TASK predicts that In$_{2}$AlP$_{2}$As [P3m1, trigonal] (at 6 GPa) has a calculated E$_{g}$^dir of 2.209 eV. Measurements on unstrained SiO2 (P42/mnm) find an optical gap of 8.75 eV (single crystal, 290 K, optical absorption threshold). PBE0@PBE predicts that alpha-quartz silica [P3$_{2}$21, trigonal] (under uniaxial strain of +1% in the [0001] direction) has a calculated E$_{g}$^dir of 8.575 eV. HSE06@PBE gives CdHg2Te3 [C2] (+3% uniaxial strain along [100]) a calculated E$_{g}$^dir of 1.310 eV. GLLB-SC predicts that GeSi$_{2}$C$_{3}$ [P6$_{3}$mc, hexagonal] has a calculated E$_{g}$^dir of 4.484 eV. As measured, Cd0.5Zn0.5S0.5Se0.5 (wurtzite, P63mc) has a band gap of 2.43 eV (film, 300 K, optical transmission). r2SCANh predicts that CdZnSSe [Pmm2, orthorhombic] has a calculated E$_{g}$^dir of 1.957 eV. Experiment gives AlAs (F-43m) a smallest direct gap of 2.9 eV (300 K). HSE06@PBE gives WZ aluminum arsenide a calculated E$_{g}$^dir of 2.395 eV. In experiments on unstrained NaF (Fm-3m), the band gap is 12.0 eV (298 K, approximate value). PBE0@PBE gives rock salt sodium fluoride (+1% (111) biaxial strain) a calculated E$_{g}$^dir of 8.921 eV. rVV10 predicts that Sc$_{2}$Ge$_{2}$Te$_{5}$ [P-3m1, trigonal] has a calculated E$_{g}$^dir of 0.791 eV. DFT (PBE) predicts that MgCdSn$_{2}$O$_{6}$ [R3, rhombohedral] (at 6 GPa) has a calculated E$_{g}$^dir of 1.896 eV. GW (G0W0@PBE) predicts that SrMg2N2 [P4mm] (-1.5% uniaxial strain along [100], other dimensions held) has a calculated E$_{g}$^dir of 2.182 eV. MS2 gives MgZnF$_{4}$ [P-42$_{1}$m, tetragonal] (+3% (001) biaxial strain) a calculated E$_{g}$^dir of 4.982 eV. PBE0@PBE gives Na3WN3 [Cc] (+1.5% biaxial strain in the (010) plane, other dimensions held) a calculated E$_{g}$^dir of 3.429 eV. r2SCAN meta-GGA gives diamond-cubic Ge [Fd-3m] a calculated E$_{g}$^dir of 0.313 eV. HSE06@PBE predicts that a 2D sheet of Sn$_{2}$SSe has a calculated E$_{g}$^dir of 1.463 eV. As measured, Rb3Sb (β, Fm-3m) at ambient pressure has a band gap of 1.0 eV. PBE+D3 predicts that rubidium antimonide [Fm-3m, cubic] (at 2 GPa) has a calculated E$_{g}$^dir of 1.234 eV. GW (G0W0@PBE) gives TiPtSi [F-43m, cubic] a calculated E$_{g}$^dir of 2.390 eV. When AgBr (phase not stated) at ambient pressure is measured, the smallest direct gap is 4.44 eV (4.2 K, exciton peak plus binding energy, optical absorption). HSE06@PBE predicts that rock salt silver bromide [Fm-3m, cubic] (at 1.5 GPa) has a calculated E$_{g}$^dir of 3.719 eV. r2SCAN meta-GGA gives a 2D sheet of WMoTe$_{4}$ a calculated E$_{g}$^dir of 1.159 eV. Experiment gives PbS (rocksalt, Fm-3m) a smallest direct gap of 0.41 eV (300 K, direct). rev-vdW-DF2 predicts that lead sulfide [P6$_{3}$mc, hexagonal] has a calculated E$_{g}$^dir of 0.629 eV. r2SCAN meta-GGA gives PbSnSe$_{2}$ [R-3m, rhombohedral] (remark: doubtful: the gap is so narrow that the bands may be crossed or inverted) a calculated E$_{g}$^dir of 0.074 eV. r2SCAN meta-GGA predicts that AlBN2 [P3m1] has a calculated E$_{g}$^dir of 5.005 eV. HSE06 hybrid DFT gives ScGaAl$_{2}$N$_{4}$ [Pm, monoclinic] (+3% (010) biaxial strain) a calculated E$_{g}$^dir of 4.217 eV. Measurements on BN (hexagonal (layered), P63/mmc) find a smallest direct gap of 6.42 eV (film, 300 K, photocurrent excitation spectroscopy). DFT-LDA gives h-boron nitride (under uniaxial strain of +1.2% in the [11-20] direction) a calculated E$_{g}$^dir of 3.322 eV. HSEsol gives LuPb2TaO6 [R3] a calculated E$_{g}$^dir of 2.587 eV. DFT (PBE) gives a sheet of SnBiSbTe4 a calculated E$_{g}$^dir of 0.834 eV. As measured, GaAl3N4 (alloy, P63mc) has a band gap of 5.2 eV (film, doped, 295 K, photoluminescence). HSEsol gives GaAl3N4 [P3m1] a calculated E$_{g}$^dir of 4.473 eV. In experiments on unstrained NiAs2 (β, rammelsbergite, marcasite type, Pnnm), the band gap is 0.05 eV (ceramic, thermal gap, approximate, from data at 400-500 K, resistivity vs temperature). GW (G0W0@PBE) gives nickel diarsenide [C2/c, monoclinic] (under uniaxial strain of +2% in the [001] direction) (remark: doubtful: the step to a band edge, which was taken from another method's bands, may not hold here) a calculated E$_{g}$^dir of 0.496 eV. In the lab, unstrained NaVO3 (C2/c) shows a band gap of 3.1 eV (powder, 295 K, diffuse reflectance). r2SCANh predicts that alpha-sodium metavanadate [C2/c, monoclinic] (+2% (001) biaxial strain) has a calculated E$_{g}$^dir of 4.416 eV. GW (G0W0@PBE) predicts that InAlPAs [Pmm2, orthorhombic] has a calculated E$_{g}$^dir of 1.748 eV. HSE06@PBE gives strontium hydride [Fm-3m, cubic] a calculated E$_{g}$^dir of 4.047 eV. HSE03 predicts that cubic lead titanate has a calculated E$_{g}$^dir of 2.488 eV. When BaTiO3 (tetragonal, P4mm) is measured, the smallest direct gap is 3.13 eV (single crystal, 298 K, from k^2 extrapolation, optical absorption edge). LDA+U gives rhombohedral barium titanate [R3m, rhombohedral] a calculated E$_{g}$^dir of 2.871 eV.